PdBa [No. 194] by GGA-PBE => average volume per atom 31.8 A^3/atom
Ni3Sn-type LaAl3 [P63/mmc] by r²SCAN => ρ_calc 4.07 g/cm^3, decomposition energy (negative if stable) -33 meV atom⁻¹, cohesive energy of the solid 4.17 eV per atom, Fermi-level density of states 0.38 per eV per atom; vs experimental value: density 4.12 g/cm³ (X-ray density)
Ag₂Th [No. 191] by GGA-PBE => ΔH_f -0.18 eV per atom
defect chalcopyrite Ga₂HgSe₄ by HSE06+D3 => average volume per atom 24.7 A^3/atom
Al₄Ga₃₂N₃₆ doped with phosphorus by HSE06 with charge correction, and PBE+U band edges corrected to HSE06 => transition level referenced to the VBM 0.3541 eV, PL emission energy 2.87 eV
RuLi₂Ge [No. 216] by r²SCAN => average volume per atom 12.8 A^3/atom
NiGeSb [No. 14] by r²SCAN => net magnetization 0.00 Bohr magnetons per atom
RuMg₂H₆ [No. 225] by r2SCAN+rVV10 => average volume per atom 7.9 A^3/atom
HfO2: monoclinic HfO2 with 1 Si added, and 1 Hf and 2 O removed, in charge state +2, structure 7647ab by r²SCAN => energy referenced to the starting point -0.77 eV
ordered Rb₀.₃₇₅K₀.₆₂₅NbN₂ [No. 7] by r²SCAN => ΔH_f -1.00 eV per atom
LaHSe [P63/mmc] by HSE => calculated band gap 2.93 eV
Ba3In2N2 [C2/m] by a learned potential, which relaxed it where DFT didn't => MLIP-relaxed volume 28.82 A^3/atom, ML-potential formation energy at its own relaxed geometry -0.479 eV per atom, MLIP hull distance at the MLIP-optimized geometry 65 meV atom⁻¹
YRbS₂ [No. 166] by r²SCAN => net magnetization 0.00 Bohr magnetons per atom
Rh₄Nb [No. 166] by GGA-PBE => average volume per atom 14.8 A^3/atom
NaAs₄O₆Br [No. 191] by optB86b-vdW => average volume per atom 17.4 A^3/atom; vs experimental value: NaAs4O6Br (Pnma): volume 16.65 Å³/atom (diffraction)
ThLaN₂ [No. 141] by r²SCAN => ρ_calc 9.27 g/cm^3, cohesive energy of the solid 6.53 eV per atom, Fermi-level density of states 0.307 per eV per atom
NiHf2Te2 [R3m] by r2SCAN+rVV10 => net magnetization 0.17 Bohr magnetons per atom
NiSi₂ (0 1 1) surface [No. 58], nonmagnetic calculation by r²SCAN => vacuum work function 4.68 eV; vs experimental value: NiSi2 (Fm-3m): work function 5.03 eV
KLiSiF6 [P63mc] by r²SCAN => average volume per atom 12.8 A^3/atom
10^18.3 cm⁻³ Ta-doped MoS₂ from growth at 480 °C and anion share 0 by VASP (PBEsol with hybrid band edges) => log₁₀(p/cm⁻³) 17.16, acceptor ionization energy 0.190 eV, chemical-potential supersaturation -0.542 eV
WLi₂O₄ [No. 122] by HSE => calculated minimum direct band gap 6.55 eV
ordered RhSn₀.₅Ge₀.₅ [No. 59], nonmagnetic calculation by r²SCAN => average volume per atom 17.2 A^3/atom
SrNiSi2 [Cmcm] by r²SCAN => net magnetization 0.00 Bohr magnetons per atom
VMgLiO₄ [No. 63], start: r²SCAN by G₀W₀@r2SCAN => minimum direct band gap E_g (G0W0 on r2SCAN) 6.15 eV, r2SCAN-based G0W0 direct–fundamental gap difference 0.19 eV; vs experimental value: band gap 3.43 eV (powder, UV-Vis diffuse reflectance)